DFT results

r²SCAN+rVV10 predicts that Sn15MnTe16 [Im-3m, #229] has a bulk modulus of 39 GPa.
r²SCAN+rVV10 gives NbCuO3F [P-1, #2] a bulk modulus of 101 GPa.
r²SCAN+U predicts that Mn2GeO4 [Pnma, #62] has a bulk modulus of 121 GPa. In the lab, it shows a bulk modulus of 123 GPa (olivine, powder, 300 K, high-pressure synchrotron x-ray diffraction).
r²SCAN predicts that Sn2CaBa3O6 [P-3m1, #164] has a bulk modulus of 67 GPa.
r²SCAN+rVV10 predicts that MoIn24As7Te24 [Cm, #8] has a bulk modulus of 33 GPa.
r²SCAN+rVV10 predicts that VIrSb4C6O6F26 [P1, #1] has a bulk modulus of 12 GPa.
r²SCAN predicts that W2Hg2O7 [P2/c, #13] has a bulk modulus of 69 GPa.
r²SCAN gives SnY3Se2 [C2/m, #12] a bulk modulus of 69 GPa.